Simulation summary

[PET-OMAD-S (machine-learned potential)] wurtzite InAs(11-20) (space group P63mc), 4.3-Å-thick slab: surface energy = 0.45 J/m2; vs experiment: InAs (F-43m): surface energy 0.43 J/m² (single crystal, (110) face, indentation)
[WC] chromatite (CrCaO4), (110) surface plane, 5.2-Å-thick slab (remark: doubtful): surface energy = 0.49 J/m2
[GGA-PBE] ordered InP0.8As0.2 (space group Imm2): lattice constant a = 4.238 Å, lattice constant b = 21.18 Å, lattice constant c = 5.986 Å, density = 4.775 g/cm³, mean distance to the nearest neighbour = 2.583 Å, shortest distance between two atoms = 2.574 Å
[PET-OMat-S (machine-learned potential)] MgZnHf4N6I2 (space group I4/mmm): bulk modulus = 112 GPa
[GGA-PBEsol] TaPb2FeO6 (space group Fm-3m), Ca atom occupying a Fe lattice site (Ca_Fe), 1/4 substitution: substitution energy = -1.89 eV
[WC] β-Co(001), 5.2-Å-thick slab (remark: doubtful: it includes the strain energy of another functional's geometry): surface energy = 2.98 J/m2; vs experiment: Co (Fm-3m): mean surface energy 2.282 J/m² (high temperature, near melting point)
[PET-OMat-S (machine-learned potential)] CrSeTe (space group P3m1), sheet, 1 layer (remark: doubtful: it includes the strain energy of another functional's geometry): energy of formation = -0.33 eV/atom
[AM05] zinc blende Si0.5Ge0.5(110), d_slab = 9.8 Å, hydrogen termination: theoretical band gap = 1.12 eV; vs experiment: Si0.5Ge0.5 (alloy, amorphous): optical gap 1.45 eV (film, hydrogenated a-Si,Ge:H, about 50 at.% Ge, glow discharge, Tauc plot)
[GGA-PBE] PtBiSb (space group R3), In substituting for Bi (site 1 of 2), 25% In: density of states within about 0.4 eV of the Fermi level = 0.448 states/eV per atom
[rigid-ion Morse (force field)] Mg3ZnO4 (space group P3m1), (11-20) surface, 4.8 Å film: surface energy = 1.25 J/m2
[rev-vdW-DF2] Ti2Pd3 (space group Cmcm), (001) surface, 6.9 Å film: work function = 4.30 eV
[GGA-PBEsol] NbWSe4, sheet: lattice constant a = 3.354 Å, lattice constant b = 5.805 Å, mean distance to the nearest neighbour = 2.538 Å, height between the outermost atoms = 3.407 Å, mean distance from Se to its 3 nearest neighbours = 2.556 Å
[HSE] Pb2SSe (space group R-3m), neutral Pb vacancy, 28-atom cell: theoretical widest gap near the Fermi level = 1.008 eV, theoretical gap between filled and empty levels = 0.000 eV; vs experiment: undoped PbS0.5Se0.5 (alloy, Fm-3m): band gap 0.33 eV (300 K)
[GGA-PBE] Lu (space group P63/mmc), (10-10) surface, 18.2 Å film: work function = 3.47 eV; vs experiment: Lu (hcp, P63/mmc): work function 3.3 eV
[rVV10] WMo2VS6O2 (space group Cm): density of states within about 0.4 eV of the Fermi level = 0.171 states/eV per atom
[vdW-DF-cx] Y7LaO8H8 (space group P4mm): hole mass (harmonic mean over directions) = 0.626 m_e